Computed values

- AlB2N3 [C2/m], at 0.5 GPa: LDA calculated minimum vertical band gap 2.973 eV
- CuMn₂NbO₆ [No. 146]: HSE12 hole effective mass (harmonic mean over directions) 2.887 m₀, arithmetic mean of the Voigt and Reuss shear moduli 46.85 GPa, Hill-averaged Young's modulus 125.4 GPa, highest spin moment of any atom 4.415 μB, Poisson's ratio (Voigt–Reuss–Hill average) 0.338, polycrystalline longitudinal elastic wave velocity v_l 5.919 km s⁻¹
- In2Al4As3Bi3 [P3m1], on the lattice of In2Al4As3Sb3: GGA-PBEsol bulk elastic modulus 62 GPa
- ordered Sc₀.₅Ga₂.₅BN₄ [No. 156]: r2SCANh calculated bandgap energy 3.09 eV
- ordered Hf₁.₅Zr₀.₅C [No. 6], -2% uniaxial deformation along [010]: GGA-PBEsol density of electronic states g(E) within roughly 0.2 eV on either side of the Fermi level 0.490 states/eV per atom, strain-induced change in total energy 5.746 meV atom⁻¹, uniaxial stress (tension positive) -5.632 GPa
- Al₂W₂O₇ [No. 12]: r2SCAN+SOC density of electronic states g(E) within roughly 0.4 eV on either side of the Fermi level 0.277 states/eV per atom
- Ti₃V₂N₄ [No. 12], P = 8 GPa: HISS density of electronic states g(E) within roughly 0.2 eV on either side of the Fermi level 0.145 states/eV per atom
- 2H-MoTe₂ [No. 194]: r2SCAN+rVV10 cell volume per atom 25.7 Å³/atom; vs experimental value: volume = 24.96 Å³/atom (diffraction)
- ordered In₀.₈₇₅Ga₀.₁₂₅Te₀.₃₇₅Se₀.₆₂₅ [No. 156]: HSE06+D3 calculated bandgap energy 0.73 eV
- UCuP₂ [No. 139], ε_biax = +4.5% in the (001) plane: PET-OMat-S (machine-learned potential) cell volume per atom 17.1 Å³/atom
- Fe₆Ga₂N [No. 123], ε_biax = +1.6% in the (001) plane: SevenNet-l3i5 (machine-learned potential) strain-induced change in total energy 3.216 meV atom⁻¹, avg. in-plane stress (+ = tension) 2.772 GPa
- CrNi6Si [P4/mmm]: r²SCAN density of electronic states g(E) within roughly 0.2 eV on either side of the Fermi level 0.922 states/eV per atom, electron spin polarization in an energy window around E_F 24.98 %, highest spin moment of any atom 2.249 μB
- RbKNaSb [No. 186]: r²SCAN lattice parameter a 5.668 angstrom, unit-cell parameter c 11.40 angstrom, mass per unit volume 2.821 g cm⁻³, mean nearest-neighbor separation 3.496 angstrom
- W₂Co₂NiRh [No. 5], +1.6% (001) biaxial strain, out-of-plane dimension fixed: GGA-PBEsol density of electronic states g(E) within roughly 0.2 eV on either side of the Fermi level 1.093 states/eV per atom, strain-induced change in total energy 13.33 meV atom⁻¹, avg. in-plane stress (+ = tension) 10.16 GPa
- ZnTe [P6422], at 2 GPa: GGA-PBEsol hole effective mass (harmonic mean over directions) 0.133 m₀; vs experimental value: ZnTe (F-43m) at ambient pressure: hole mass = 0.65 m_e (298 K)
- AgSc₄AlSe₈ [No. 111]: GGA-PBEsol hole effective mass (harmonic mean over directions) 0.981 m₀, arithmetic mean of the Voigt and Reuss shear moduli 4.16 GPa, Hill-averaged Young's modulus 11.79 GPa, elastic stiffness c11 31.30 GPa, elastic stiffness c12 20.72 GPa
- MnNi₂Ga [No. 123]: LDA E_f -0.20 eV/atom; vs experimental value: MnNi2Ga (Fm-3m): formation enthalpy = -119.2 kJ/mol (298 K, direct reaction calorimetry)
- LaY₄Cd₅ [No. 123], with the lattice vectors of LaY₄In₅: r²SCAN density of electronic states g(E) within roughly 0.2 eV on either side of the Fermi level 0.942 states/eV per atom
- In₅GaSb₅As [No. 156], ε_biax = +1.5% in the (0001) plane: r²SCAN strain perpendicular to the (0001) plane -0.955 %
- LiFeC₂O₆ [No. 148]: PBEsol+SOC (remark: not the ground state) magnetic moment per atom 0.50 μB per atom
- InGeO₃ [No. 162]: GGA-PBEsol Debye temperature from elastic wave velocities 388.4 K
- VSb₃S₈ [No. 166]: vdW-DF2 E_f -0.41 eV/atom
- MgPd₅Ga₂ [No. 139]: PET-MAD-S 1.6 (machine-learned potential) (remark: without LO-TO splitting) highest phonon wavenumber at q = 0 (without LO–TO splitting) 251 cm⁻¹
- La₂Au₆Al [No. 164]: GGA-PBEsol frequency of the lowest Γ-point optical mode (negative values denote imaginary frequencies) 43.73 cm⁻¹